DFT results

We ran PET-OMat-S (machine-learned potential) on Hg₂ZnCd₃Se₆ in P1 and found that its transverse wave speed cT in a polycrystalline solid is 1.641 km/s and its elastic Debye temperature θD is 178.4 K. We ran DFT-PBEsol on zinc telluride (ZnTe) in P4₂/mnm and found that its softest optical mode frequency at q = 0 (negative if unstable) is 12.23 1/cm. We ran DFT-r2SCAN on MgBe₄S₂Se₃ in Imm2 and found that its electron effective mass m* is 0.41 mₑ. When InAl2Ga2PAs4 in Cm is calculated with DFT-HSE06, the highest zone-center phonon frequency of the computed cell is 409.6 1/cm and the energy of mixing ΔE_mix (reference states: InAl₄PAs₄ and InGa₄PAs₄, both in space group Cm) is 0.564 meV atom⁻¹. We ran DFT (LDA) on CsIO3 in Pmn21 (remark: doubtful: it includes the strain energy of another functional's geometry) and found that its heat of formation is -1.18 eV per atom. When CsIO3 (cubic, Pm-3m) is measured, the formation enthalpy is -547 kJ/mol. We ran DFT-r2SCAN on In₄NAs₂Sb in P3m1 and found that its cell volume per atom is 26.5 Å3/atom. When AlGa₃GeSb₂Te in Cm is calculated with DFT-PBEsol, the modulus of rigidity (Hill average) is 29.97 GPa, the polycrystalline Young's modulus (Hill) is 75.36 GPa, the highest zone-center phonon frequency of the computed cell is 343.9 1/cm, the energy of mixing ΔE_mix (reference states: Ga₄GeSb₂Te and Al₄GeSb₂Te, both in space group I4̄2m) is 1.732 meV atom⁻¹, the Poisson's ratio (Voigt–Reuss–Hill average) is 0.257 and the longitudinal sound velocity vl (polycrystalline) is 4.231 km/s. When Sn₂F₃I in Cmcm is calculated with DFT-r2SCAN, the cell volume per atom is 23.1 Å3/atom. Experiment gives it a volume of 22.97 Å³/atom (diffraction).